First-principles data

Compound	Symmetry	Case	measured	Theory	Remark	Result
Sr4TeSe3	R-3m	-	-	DFT-PBEsol	without LO-TO splitting	highest optical phonon frequency at Γ 184 cm^-1
Ti3TaAl4	C2, monoclinic	-	-	MACE-MPA-0 (machine-learned potential)	-	G_VRH 70.81 GPa; Young's modulus (Voigt–Reuss–Hill average) 180.8 GPa; Poisson's ratio νH in the Hill approximation 0.277; polycrystalline longitudinal sound velocity 6.449 km s⁻¹; isotropic aggregate VS 3.584 km s⁻¹; Debye temperature (elastic) 468.9 K
V2TiReS8	Pmm2, orthorhombic	-	-	rVV10	-	net spin moment 0.10 μ_B/atom
PbZnHg2S4	I-42m	-	-	DFT (r2SCAN)	-	average volume per atom 26.0 Å³/atom
ordered Mg0.25Cd0.25Hg0.5S	P3m1, trigonal	-	-	PET-OMAD-S+D3(BJ) (machine-learned potential)	-	G_VRH 12.41 GPa; Young's modulus (Voigt–Reuss–Hill average) 34.89 GPa; elastic tensor component C11 80.33 GPa; elastic tensor component C12 57.94 GPa; elastic tensor component C13 47.83 GPa; elastic tensor component C33 91.11 GPa
W2Si3C5	P3m1, trigonal	-	-	DFT-PBEsol	-	B0 233 GPa
barium fluorotitanate	R-3m, rhombohedral	uniaxially strained by +2.4% along [11-20]	-	DFT-PBEsol	-	ε(0) 13.9
antiperovskite Mg3NSb	-	(001) plane strained biaxially by +1.6%, remaining dimensions unchanged	Mg3NSb (Pm-3m): smallest direct gap 1.3 eV (film, 295 K, optical absorption onset)	hybrid DFT (HSE06)	-	calculated bandgap 1.27 eV
Ruddlesden-Popper dibarium stannate	-	under biaxial strain of +1.6% in the (001) plane	-	DFT-PBEsol	-	ε(0) 22.8
InB4NAs4	R3m, rhombohedral	under biaxial strain of +1.2% in the (10-10) plane	-	DFT-PBEsol	-	lowest zone-center optical phonon frequency (negative if imaginary) 64.11 cm^-1
Al2Ga2GeAs2Se	C2, monoclinic	-	-	DFT (r2SCAN)	-	formation enthalpy -0.47 eV atom⁻¹
ordered Mg2.5Cd0.5Zn2Sn	I4/mmm, tetragonal	under biaxial strain of +1.6% in the (001) plane	-	PET-OMat-S (machine-learned potential)	-	lowest zone-center optical phonon frequency (negative if imaginary) 28.75 cm^-1
MoIr5	Cmmm, orthorhombic	at p = 16 GPa	-	PET-OMat-S (machine-learned potential)	-	average volume per atom 14.0 Å³/atom
MnIn	Pm-3m, cubic	-	-	DFT-PBEsol	not the ground state	mass per unit volume 8.244 g/cm3; nearest-neighbor distance averaged over all atoms 2.811 Å; unit-cell edge length a 3.246 Å; average nearest-neighbor distance at the 12-coordinate In site 2.956 Å
ordered BeHg0.5Zn0.5Te2	Pmm2, orthorhombic	-	-	DFT-PBEsol	-	electron effective mass m* 0.27 m_e
Sc3InS	Pm-3m	-	-	optB86b-vdW	-	formation enthalpy -0.98 eV atom⁻¹
Mo3Ag	Cmmm, orthorhombic	-	-	PET-OMAD-S (machine-learned potential)	-	G_VRH 53.44 GPa; Young's modulus (Voigt–Reuss–Hill average) 148.0 GPa; Poisson's ratio νH in the Hill approximation 0.384; polycrystalline longitudinal sound velocity 5.198 km s⁻¹; isotropic aggregate VS 2.253 km s⁻¹; Debye temperature (elastic) 303.2 K
Mg2Zn3S5	R3m	+2.25% shear strain between [1-100] and [11-20]	-	r2SCAN+D3(BJ)	-	strain energy 0.914 meV atom⁻¹; τ_shear 0.637 GPa
ordered CuIn0.5Ga0.5Se2	I-4, tetragonal	-	-	PET-OMAD-S (machine-learned potential)	-	formation enthalpy -0.43 eV atom⁻¹
ordered Mg0.5Zn0.5Se	P-4m2, tetragonal	under biaxial strain of +1.5% in the (001) plane	-	PET-OMat-S (machine-learned potential)	-	strain energy 2.066 meV atom⁻¹; mean in-plane stress (negative in compression) 0.857 GPa
ordered In0.4Al0.6P	I-4m2, tetragonal	at p = 2 GPa	-	hybrid DFT (HSE06)	-	average volume per atom 21.9 Å³/atom
ordered In0.4Ga0.6As0.8Sb0.2	Cm, monoclinic	-	-	r2SCAN+D3(BJ)-ATM	-	hole effective mass mh* harmonically averaged over directions 0.067 m_e
Mg2PH	R-3m	-	-	DFT (LDA)	-	DOS within ~0.2 eV of EF 0.064 states/eV per atom; elastic tensor component C11 106.2 GPa; elastic tensor component C12 64.97 GPa; elastic tensor component C13 63.19 GPa; elastic tensor component C33 65.89 GPa; elastic tensor component C44 74.44 GPa
C2HgN2S2	P2_1/c, monoclinic	at the lattice parameters of C2HgN2Se2	-	PET-MAD-S 1.6+D3(BJ) (machine-learned potential)	-	lowest zone-center optical phonon frequency (negative if imaginary) 18.54 cm^-1